DFT results

1. rhombohedral NbTaLi2O6 (space group R-3): SevenNet-l3i5+D3(BJ) (machine-learned potential) enthalpy of formation -2.61 eV atom⁻¹
2. orthorhombic Au2O3 (space group Fdd2): PBEsol enthalpy of formation -0.12 eV atom⁻¹; vs experimental value: formation enthalpy = -13 kJ/mol (powder, differential scanning calorimetry of thermal decomposition)
3. tetragonal NbAlMg4O8 (space group I-4): PBE enthalpy of formation -2.71 eV atom⁻¹
4. BaCaTi2O6 (space group Pmm2): PBE enthalpy of formation -3.07 eV atom⁻¹
5. orthorhombic GaCuF4 (space group Cmmm): r2SCAN+D4 (remark: doubtful: it includes the strain energy of another functional's geometry) enthalpy of formation -2.22 eV atom⁻¹
6. Sn5ZnO6 (space group Cm): MACE-MPA-0 (machine-learned potential) enthalpy of formation -1.35 eV atom⁻¹
7. CuGaO2 (space group Pna21): r2SCAN+D3(BJ) (remark: doubtful: it includes the strain energy of another functional's geometry) enthalpy of formation -1.36 eV atom⁻¹
8. monoclinic Ni3Pd2 (space group C2/m), FM: PBE enthalpy of formation 0.04 eV atom⁻¹
9. hexagonal Ru3YSi2 (space group P6/mmm): PBEsol enthalpy of formation -0.67 eV atom⁻¹
10. SnZr3S8, ultrathin sheet: vdW-DF-C09 enthalpy of formation -1.38 eV atom⁻¹
11. Eu5B4P6 (space group P4/mbm): PBE+U enthalpy of formation -0.34 eV atom⁻¹
12. trigonal SnHg2F6 (space group P-31m): SevenNet-0 (machine-learned potential) enthalpy of formation -1.65 eV atom⁻¹
13. tetragonal Pb5STe4 (space group I4/mmm): PBE enthalpy of formation -0.41 eV atom⁻¹
14. rhombohedral AsGaSe2Te (space group R3m): rev-vdW-DF2 enthalpy of formation -0.17 eV atom⁻¹
15. CaO: LDA (remark: doubtful: it includes the strain energy of another functional's geometry) enthalpy of formation -3.35 eV atom⁻¹; vs experimental value: formation enthalpy = -635.09 kJ/mol
16. orthorhombic Sn3Ge3Si2 (space group Pmm2): PET-OMAD-S (machine-learned potential) enthalpy of formation 0.09 eV atom⁻¹
17. rhombohedral BiSb3Se3Te3 (space group R3m): SevenNet-0+D3(BJ) (machine-learned potential) enthalpy of formation -0.26 eV atom⁻¹
18. tetragonal PbSiGe2 (space group P-4m2): PBEsol (remark: doubtful: it includes the strain energy of another functional's geometry) enthalpy of formation 0.22 eV atom⁻¹
19. tetragonal AlRhRu (space group I4mm): PET-OMat-S (machine-learned potential) enthalpy of formation -0.40 eV atom⁻¹
20. orthorhombic PbHfSr2O6 (space group Amm2): PBE (remark: doubtful: it includes the strain energy of another functional's geometry) enthalpy of formation -2.47 eV atom⁻¹
21. InGa3TeSe3 (space group P3m1): PBE+D3(BJ) enthalpy of formation -0.45 eV atom⁻¹
22. cubic NbYCd2O6 (space group Fm-3m): r2SCAN enthalpy of formation -2.13 eV atom⁻¹
23. rhombohedral NaAgF2 (space group R-3m): PBE (remark: doubtful: it includes the strain energy of another functional's geometry) enthalpy of formation -1.85 eV atom⁻¹
24. hexagonal NaK5Te3 (space group P-62m): r2SCAN (remark: doubtful: it includes the strain energy of another functional's geometry) enthalpy of formation -1.04 eV atom⁻¹